tetragonal Rb4IrO4 (100) in I4/m, t_film = 8.2 Å by HISS (remark: not the ground state) -> calculated band gap 1.87 eV
ScPtCu in I4mm, (100) surface, 6.7 Å film by GGA-PBEsol -> calculated band gap 0.00 eV
orthorhombic K2AgAuZrTe4 in C222 by r²SCAN -> calculated band gap 1.59 eV
triclinic Ca2AlCrF10 in P-1 by evGW@r²SCAN -> calculated band gap 9.92 eV
orthorhombic cobalt sulfarsenide (CoAsS) in Pmn2_1, (010) facet, t_film = 4.5 Å by HISS -> calculated band gap 0.00 eV [experimental value: bulk CoAsS (cobaltite, Pca21): band gap 0.6 eV (298 K)]
rhombohedral tantalum diselenide (TaSe2) in R-3m, 2D sheet, 4-layer-thick film by HSE06+D3(BJ) -> calculated band gap 0.00 eV [experimental value: bulk TaSe2 (phase not stated): band gap 0 eV (a metal, no gap)]
tetragonal In2GaPSb2 (100) in I-4m2, t_film = 8.7 Å by DFT-LDA -> calculated band gap 0.57 eV
rhombohedral potassium hexafluorophosphate (KPF6) in R-3, (11-20) facet, t_film = 14.6 Å by HSE12s -> calculated band gap 10.49 eV
orthorhombic germania (GeO2) in Pnma, (100) facet, t_film = 7.2 Å by HSE12 -> calculated band gap 4.59 eV [experimental value: bulk GeO2 (rutile, P42/mnm): band gap 4.68 eV (10 K, optical absorption)]
Sr3CoC3P2N in Pm by HSE -> calculated band gap 0.79 eV
MgLaSi2 in I41/amd, (110) surface, 7.6 Å film by GGA-PBEsol -> calculated band gap 0.00 eV
orthorhombic PtAu4Ag (010) in Cmc2_1, t_film = 14.8 Å by HSE -> calculated band gap 0.00 eV
orthorhombic gallium niobate (GaNbO4) in Pnc2, (110) facet, t_film = 8.5 Å by r²SCAN -> calculated band gap 3.48 eV
monoclinic Rh2In9 in P2_1/c by GGA-PBEsol -> calculated band gap 0.00 eV
MoPt2, thin film exposing the (001) face, about 12 Å thick, with nickel in place of the outermost platinum by GGA-PBEsol -> calculated band gap 0.00 eV
CdZn4SeTe4 in R3m by HSE -> calculated band gap 1.25 eV